DFT results

When Si2N2O (space group Cmc2_1, #36) (+3% (001) biaxial strain) is calculated with DFT-PBEsol, the E(ε) − E(0) is 23.43 meV per atom and the half-trace of the in-plane stress tensor (compression negative) is 10.65 GPa. When TaN (space group P63/mmc) (-3% biaxial strain in the (0001) plane) is calculated with PET-OMat-S (machine-learned potential) (remark: without LO-TO splitting), the highest-frequency Γ mode without LO–TO splitting is 554 cm-1. When CdMn2Te3 (space group P3m1, #156) (-2% [0001] uniaxial strain) is calculated with DFT-PBE, the total magnetic moment per atom is 0.0 μ_B/atom. When SeI2 (space group P4_2/mnm, #136) is calculated with MACE-MPA-0+D3(BJ) (machine-learned potential), the bulk modulus K is 13 GPa. When MgCdS2 (space group P3m1, #156) (with the lattice vectors of MgCdSe2) is calculated with DFT-PBE (remark: without LO-TO splitting), the highest-frequency Γ mode without LO–TO splitting is 242 cm-1. We ran revPBE on NiMn2Zn (space group P4/mmm, #123) and found that its atomic volume is 13 Å3/atom. We ran GFN1-xTB (tight binding) on Ru11Mo (space group Pmm2, #25) and found that its atomic volume is 14 Å3/atom. When RuTiCN (space group P3m1, #156) is calculated with DFT (r2SCAN), the atomic volume is 10 Å3/atom. We ran HSEsol on HfTiO4 (space group I4_1/a, #88) and found that its calculated minimum direct energy gap is 5.056 eV. When Hf4CN3 (space group I4/mmm) (at 16 GPa) is calculated with DFT-PBEsol, the atomic volume is 11 Å3/atom. We ran non-SCC DFTB (tight binding) on SiC (space group P-6m2, #187) and found that its atomic volume is 12 Å3/atom. Measurements on SiC (R3m) find a volume of 10.33 Å³/atom (diffraction). We ran MACE-MPA-0 (machine-learned potential) on zinc-blende CuCl (space group F-43m) (+1% uniaxial strain along [001]) and found that its atomic volume is 20 Å3/atom. Experiment gives unstrained CuCl (F-43m) a volume of 19.90 Å³/atom (diffraction).